Formula & Space group & System & Method & Remark & Result & measured \\
\hline
hexagonal LaCrGe$_3$ & No. 194 & spin polarisation off & PW91 & - & calculated band gap E$_g$ 0.00 eV & LaCrGe3 (hexagonal, P63/mmc): band gap = 0 eV (metallic, no gap) \\
monoclinic Mo$_5$CrN$_6$ & No. 12 & (001) biaxial strain, ε = -2% & DFT-PBEsol & - & a-axis length 14.31 Å; unit-cell parameter b 2.756 Å; c lattice constant 5.622 Å; density ρ 9.227 g/cm³; mean nearest-neighbour (NN) spacing 2.091 Å; shortest Mo–neighbor distance in the first coordination shell 2.092 Å & - \\
tetragonal Ga$_2$AlPAs$_2$ & No. 119 & (100) biaxial strain, ε = -3.6% & r²SCAN+D3(BJ) & - & direction-averaged hole mass m$_h$ (harmonic mean) 0.232 m_0; strain energy 32.45 meV atom⁻¹; mean in-plane stress σ$_∥$ (positive = tensile) -6.735 GPa & - \\
monoclinic CuPdOSe & No. 8 & - & DFT (LDA) & - & average of the 3 shortest interatomic distances from the Cu site 1.959 Å & - \\
MnBi$_2$Te$_4$ & - & two-dimensional structure & DFT-r2SCAN & - & a-axis length 4.331 Å; mean nearest-neighbour (NN) spacing 3.000 Å; thickness between the outermost atoms 10.88 Å & - \\
zincblende InSb & - & ε_[110] = -2%, uniaxial & PBE+D3 & - & strain energy 2.403 meV atom⁻¹; stress along the uniaxial loading direction (positive for tension) -1.118 GPa & - \\
tetragonal Pb$_2$SeTe & No. 123 & pressurized to 1.5 GPa & PET-OMat-S (machine-learned potential) & - & C$_{44}$ 10.89 GPa; ν (Hill average) 0.306; longitudinal sound speed in the polycrystalline material 3.098 km s⁻¹; speed of sound (shear waves, polycrystal) 1.639 km s⁻¹; Θ$_D$ (elastic) 172.2 K & - \\
tetragonal BAlN$_2$ & No. 115 & - & DFT-PBE & doubtful: it includes the strain energy of another functional's geometry & energy relative to the C2 phase 98.56 meV atom⁻¹ & - \\
orthorhombic Ga$_2$Al$_2$P$_3$As & No. 38 & shear strain of +3.6% between the [001] and [010] directions & DFT-PBEsol & - & direction-averaged hole mass m$_h$ (harmonic mean) 0.268 m_0; strain energy 5.090 meV atom⁻¹; τ 2.167 GPa & - \\
rutile GeO2 & P42/mnm & - & DFT (LDA) & - & formation energy from the elements -2.06 eV/atom & formation enthalpy = -580.1 kJ/mol (298.15 K) \\
rhombohedral MoSeTe & No. 160 & (0001) biaxial strain, ε = +2.4% & HSE06@PBE & - & calculated band gap E$_g$ 0.86 eV & - \\
trigonal CoAuAl & No. 156 & - & SevenNet-0 (machine-learned potential) & - & incompressibility 161 GPa & - \\
orthorhombic Cd$_3$Hg$_3$Zn$_2$Se$_8$ & No. 35 & - & DFT-PBEsol & doubtful: the gap is so narrow that the bands may be crossed or inverted & calculated E$_g$^dir 0.021 eV & - \\
orthorhombic PbSnO$_2$ & No. 36 & pressurized to 4.5 GPa & rVV10 & doubtful & direction-averaged hole mass m$_h$ (harmonic mean) 2.133 m_0 & - \\
cubic Ru$_2$Cu & No. 225 & - & DFT-PBEsol & doubtful: the cell is unstable against strain in DFT & C$_{11}$ 201.8 GPa; C$_{12}$ 229.5 GPa; C$_{44}$ -202.2 GPa & - \\
trigonal FeNiTe$_2$ & No. 164 & (11$\bar{2}$0) biaxial strain, ε = -3.6% & DFT-PBEsol & - & a-axis length 3.823 Å; c lattice constant 5.030 Å; density ρ 9.331 g/cm³; mean nearest-neighbour (NN) spacing 2.510 Å; shortest Te–neighbor distance in the first coordination shell 2.508 Å; maximum first-shell bond length around tellurium 2.623 Å & - \\